DFT results

At the DFT-r2SCAN level, MnNi3 [R-3m] shows a magnetization M of 1.37 μB/atom. In the lab, MnNi3 (phase not stated) shows a saturation moment per atom of 1.02 μB.
At the HISS level, GdPb3 [R-3m] shows a magnetization M of 1.81 μB/atom.
At the DFT-r2SCAN level, Nb2Mn3Ge [No. 166] shows a magnetization M of 0.82 μB/atom.
According to DFT-r2SCAN, Sr2RuCdO6 [No. 12] has a magnetization M of 0.20 μB/atom.
According to LDA+U, CaMnF6 [No. 166] (constrained to the SrMnF6 lattice) has a magnetization M of 0.38 μB/atom.
At the DFT (LDA) level, PdNi2Al [P4/mmm] (at 7.5 GPa) shows a magnetization M of 0.00 μB/atom.
According to DFT-PBEsol, PtNi2Zn [No. 119] has a magnetization M of 0.26 μB/atom.
According to r2SCAN+SOC, NbAgCo3Ni [No. 160] has a magnetization M of 0.69 μB/atom.
At the MS0 level, CsCl-type CoSi [Pm-3m] (+0.5% uniaxial strain along [001]) shows a magnetization M of 0.47 μB/atom.
At the DFT-PBEsol level, Mn5Si [No. 65] shows a magnetization M of 0.51 μB/atom.
At the AM05 level, MgRhNi2C [P4/mmm] (on the lattice of MgCoNi2C) shows a magnetization M of 0.00 μB/atom.
According to r2SCAN+rVV10, Fe2BiSbO8 [Immm] (+1.6% uniaxial strain along [100]) has a magnetization M of 0.00 μB/atom.
According to rev-vdW-DF2, Mn2Co3Tl [Cmmm] has a magnetization M of 1.54 μB/atom.
According to r2SCAN+SOC, L12 FePd3 [No. 221] has a magnetization M of 1.10 μB/atom. Experiment gives it a saturation moment per atom of 1.09 μB (experimental moment per formula unit).
At the MS2 level, WIrTiAl [No. 216] shows a magnetization M of 0.35 μB/atom.
According to DFT-PBEsol, Sm3CoSn [No. 221] (remark: doubtful) has a magnetization M of 3.38 μB/atom.